First-principles data

At the DFT (PBEsol) level, a (101) slab of tetragonal Sb2Ti [I4/mcm] (8.7 Å thick) shows a density of states within about 0.2 eV of the Fermi energy of 0.675 states/eV per atom.
At the DFT-LDA level, monoclinic HfO2STeZr [P21] shows a ΔEf of -2.51 eV/atom.
According to DFT-LDA, rock-salt NbC [Fm-3m] has a ΔEf of -0.63 eV/atom. When it is measured, the formation enthalpy is -140.7 kJ/mol (298 K).
At the DFT (PBEsol) level, a film with its surfaces parallel to the (001) planes of Si2Ti (slab thickness of about 8 Å) shows a work function Φ of 3.78 eV.
At the PBE0 level, the (010) surface of SnSiGe [Cm] (8.4 Å film, hydrogen-capped) shows a calculated Eg^dir of 2.591 eV.
According to rVV10, Ru_Th× in tetragonal Ge2Ru2Th [I4/mmm] (supercell size: 25 atoms) has a density of states within about 0.4 eV of the Fermi energy of 0.522 states/eV per atom.
According to DFT (r2SCAN), a (001) slab of orthorhombic MnP [Pnma] (8.7 Å thick) (remark: doubtful: it includes the strain energy of another functional's geometry) has a surface energy σ of 1.78 J/m2.
At the DFT (PBE) level, triclinic LaO8Ta2Y [P1] shows a cell volume per atom of 12.6 Å3/atom.
According to RPBE, a neutral Pb interstitial in PbGeSi14 [P-42m] (32-atom cell, from the pure elements) (remark: doubtful: it includes the strain energy of another functional's geometry) has a defect formation enthalpy ΔHf of 4.34 eV.
According to DFT (PBE), Pd_Cu in triclinic BiCo2CuO4 [P-1] (sublattice concentration 1/4) (remark: doubtful) has a density of states within about 0.4 eV of the Fermi energy of 0.326 states/eV per atom.
At the optB88-vdW level, a (001) slab of cubic FeRu [Fd-3m] (5.5 Å thick) (remark: not the ground state) shows a work function Φ of 4.56 eV.
At the PBE+D3 level, Ge substituting for P (4-fold site) in AlB2P2As [Cm] (under +3% of biaxial strain in the (10-10) plane (on the ordered crystal's own axes), 1 in 8) shows a density of states within about 0.4 eV of the Fermi energy of 0.181 states/eV per atom.
According to hybrid DFT (HSE06), a (10-10) slab of wurtzite BN (6.6 Å thick) has a calculated energy band gap of 5.55 eV. As measured, bulk BN (h-BN, P63/mmc) has a band gap of 6.1 eV.
At the r2SCAN+D4 level, a (11-20) slab of rhombohedral ordered Mg0.75Zn0.25O [R-3m] (7.6 Å thick) (remark: doubtful: it includes the strain energy of another functional's geometry) shows a surface energy σ of 2.40 J/m2.
At the PBE+D3 level, P_C in a sheet of C (dopant: P, 5.56%) (remark: doubtful) shows an electron affinity (EA) of 4.44 eV.
According to DFT (PBE), hcp Ni [P63/mmc] (remark: doubtful) has a total magnetic moment per atom of 0.61 μ_B/atom. As measured, Ni (Fm-3m) has a saturation moment per atom of 0.616 μB.